Simulation summary

When SSe3Zn4 (Pmm2) is calculated with rev-vdW-DF2, the maximum first-shell bond length around selenium is 2.626 Å.
When wurtzite cadmium(II) selenide (P63mc) (applied [11-20]–[1-100] shear of +2.25%) is calculated with LDA, the mean nearest-neighbor separation is 2.594 Å, the minimum distance from Cd to its nearest neighbors is 2.594 Å and the maximum first-shell bond length around cadmium is 2.601 Å.
We ran PBEsol on BaSi (Cmcm) and found that its density is 4.514 g cm⁻³, its mean nearest-neighbor separation is 2.919 Å, its a-axis lattice constant is 4.965 Å, its b-axis length is 11.98 Å, its c-axis length is 4.091 Å and its mean bond length between the Si site and its 2 nearest neighbours is 2.468 Å. In the lab, BaSi (Cmcm) shows a density of 4.433 g/cm³ (X-ray) and a = 5.028, b = 11.929, c = 4.131 Å (diffraction, on the paper's own axes).
When AlCuMnZn (P4mm) (applied [100]–[001] shear of +1.12%) is calculated with PBE, the N(E) within ~0.4 eV of EF is 0.455 states/eV per atom, the spin polarization near the Fermi level is -20.70 %, the max. atomic spin moment ms is 2.818 μ_B, the energy relative to the unstrained structure is 0.500 meV/atom and the shear stress is 1.075 GPa.
We ran r2SCAN on AgCoNi (P3m1) (remark: doubtful) and found that its N(E) within ~0.4 eV of EF is 0.903 states/eV per atom and its max. atomic spin moment ms is 1.966 μ_B.
We ran PBEsol on FeGeHf (P-62m) ((10-10)-plane biaxial strain: -2%) (remark: doubtful) and found that its energy relative to the unstrained structure is 12.01 meV/atom.
When fluorite-type In2Pt is calculated with r2SCAN, the density is 10.74 g cm⁻³, the mean nearest-neighbor separation is 2.773 Å, the a-axis lattice constant is 6.404 Å and the mean bond length between the In site and its 4 nearest neighbours is 2.773 Å. In the lab, In2Pt (Fm-3m) shows a density of 10.94 g/cm³ (damiaoite, given as specific gravity) and a = 6.37 Å (polycrystal, Guinier powder XRD).
When rocksalt titanium(III) nitride (+3% uniaxial deformation along [001], cell otherwise fixed) is calculated with revPBE, the N(E) within ~0.2 eV of EF is 0.424 states/eV per atom and the avg. Fermi velocity vF is 6.998 10⁵ m/s.
When AsBiGeTe4 (I-4m2) is calculated with PBEsol (remark: without LO-TO splitting), the highest optical phonon frequency at Γ is 121 cm-1.
When Co2Au3In3 (P3m1) (+3% uniaxial strain along [0001]) is calculated with rVV10, the N(E) within ~0.2 eV of EF is 0.670 states/eV per atom, the spin polarization near the Fermi level is -29.30 %, the max. atomic spin moment ms is 1.756 μ_B and the tension-positive uniaxial stress is 0.207 GPa.
We ran r2SCAN on Fe2La4O19Os4 (I222) and found that its max. atomic spin moment ms is 3.950 μ_B.
We ran CHGNet 0.3.0 (machine-learned potential) on wurtzite LiBr (P63mc) and found that its volume per atom is 26 Å³ per atom. When LiBr (Fm-3m) is measured, the volume is 20.81 Å³/atom (diffraction).
We ran PBEsol on a sheet of W2MoS5Se (+1% uniaxial strain along a shortest lattice vector, other dimensions held) and found that its mean nearest-neighbor separation is 2.409 Å, its vertical height h between the lowest and highest atoms is 3.275 Å, its minimum distance from S to its nearest neighbors is 2.393 Å and its maximum first-shell bond length around sulfur is 2.407 Å.
We ran MACE-MPA-0 (machine-learned potential) on La2NbO7Ti (Ama2) and found that its volume per atom is 14 Å³ per atom.
We ran MACE-MPA-0 (machine-learned potential) on SnGeO2 (Cmc21) (remark: doubtful: it includes the strain energy of another functional's geometry) and found that its formation energy is -1.2 eV per atom.
When La2LiTl2Zn (P-6m2) is calculated with MACE-MPA-0 (machine-learned potential), the arithmetic mean of the Voigt and Reuss shear moduli is 23.37 GPa, the Hill-averaged Young's modulus is 58.05 GPa, the elastic stiffness c11 is 82.75 GPa, the elastic stiffness c12 is 29.14 GPa, the elastic stiffness c13 is 23.35 GPa and the elastic stiffness c33 is 41.63 GPa.